Simulation summary

* cotunnite-type PbF₂, (010) surface, film thickness 7.7 Å: PBEsol electron affinity χ 2.29 eV
* monoclinic Sc₃AlN₄ (C2/m), (010) surface, film thickness 7.7 Å: r²SCAN electron affinity χ 2.64 eV
* W2MoS4Se2, Fe substituting for W (next to 6 S) in a sheet, 16.7% Fe: AM05 electron affinity χ 4.73 eV
* Al5PAs3Sb (R3m), (11-20) surface, 4.1 Å film: LDA electron affinity χ 3.83 eV
* beta-PtI2 (P21/c), (010) surface, 12.8 Å film: PBEsol electron affinity χ 5.06 eV
* HfZrSe4 (I-4m2), (100) surface, 10.5 Å film: PBE electron affinity χ 5.22 eV
* trigonal In₃AlGa₂P₃As₃ (P31m), (10-10) surface, film thickness 12.3 Å: PBE electron affinity χ 3.94 eV
* tetragonal Cs₃BrI₂ (P4/mmm), (110) surface, film thickness 12.5 Å: PBEsol electron affinity χ 1.44 eV
* 4H-SiC, (10-10) surface, 10.7-Å-thick slab passivated with hydrogen: LDA electron affinity χ 2.64 eV
* monoclinic AlTaO₄ (C2/c), (010) surface, film thickness 5.0 Å: PBE electron affinity χ 3.66 eV
* antifluorite Rb₂Se (Fm-3m), (111) surface, film thickness 9.2 Å: r2SCAN+rVV10 electron affinity χ 1.05 eV
* WS2 (P63/mmc), sheet, 3 layers: PBE+D3(BJ) electron affinity χ 3.97 eV [lab value: WS2 (R3m): electron affinity = 3.62 eV (film, 1 layer, inverse photoemission with UPS)]
* trigonal TlAlPAs (P3m1), (11-20) surface, film thickness 10.3 Å: PBE+D3 electron affinity χ 4.33 eV
* 15R-ZnS, (11-20) surface, film thickness 3.8 Å: PBEsol electron affinity χ 3.17 eV [lab value: ZnS (cubic, F-43m): electron affinity = 3.9 eV (298 K)]
* rhombohedral BiSbSe₃ (R3m), 2D sheet, 1-layer: LDA electron affinity χ 5.12 eV
* Cd2Hg2SeTe3 (R3m), (11-20) surface, 11.6 Å film: r²SCAN electron affinity χ 4.45 eV
* monoclinic Sn₂GeZnO₄ (Pm), 2D sheet, 2L: rVV10 (remark: doubtful) electron affinity χ 2.90 eV
* alpha-quartz GeO2 (P3221), (0001) surface, 5.6 Å film: HSE06@PBE electron affinity χ 5.42 eV
* rock salt LiCl, (110) surface, film thickness 14.3 Å: PBE electron affinity χ 1.59 eV
* CdZnTe2 (Pmn21), (100) surface, 6.8 Å film: r²SCAN electron affinity χ 3.31 eV
* zinc-blende CdSe (F-43m), (110) surface, 11.0 Å film: LDA electron affinity χ 4.81 eV [lab value: CdSe (P63mc): electron affinity = 4.95 eV (approximate value)]
* ZrO2 (P42/nmc), (100) surface, 9.1 Å film: HSE06@PBE electron affinity χ 1.52 eV [lab value: ZrO2 (phase not stated): electron affinity = 2.4 eV]
* rhombohedral Cs₂HF (R-3m), (11-20) surface, film thickness 8.8 Å: HSE06@PBE electron affinity χ 0.66 eV
* trigonal Al₃As₂Sb (P3m1), (11-20) surface, film thickness 8.3 Å: HSE06@PBE electron affinity χ 3.91 eV
* GaSe, 2D sheet: PBEsol electron affinity χ 3.78 eV
* cubic AlAs, (110) surface, film thickness 6.0 Å: WC electron affinity χ 5.06 eV [lab value: AlAs (zincblende, F-43m): electron affinity = 3.5 eV (298 K)]
* Bi3SbTe6 (Pm), sheet, 2 layers: HSE06@PBE electron affinity χ 4.27 eV
* rhombohedral MgZnO₂ (R-3m), (11-20) surface, film thickness 4.5 Å: HSE06@PBE electron affinity χ 3.67 eV
* In2SeS (Pmn21), (100) surface, 4.1 Å film: PBE electron affinity χ 4.45 eV
* monoclinic HfTiAs₂Br₂ (Pm), 2D sheet, 1-layer: HSEsol (remark: doubtful) electron affinity χ 3.57 eV
* hexagonal Na₃Sb, (10-10) surface, film thickness 4.6 Å: r²SCAN electron affinity χ 2.25 eV [lab value: Na3Sb (hexagonal, P63/mmc): electron affinity = 2.5 eV (n-type photocathode)]
* rock salt MgS, (001) surface, film thickness 13.1 Å: HSE06@PBE electron affinity χ 2.42 eV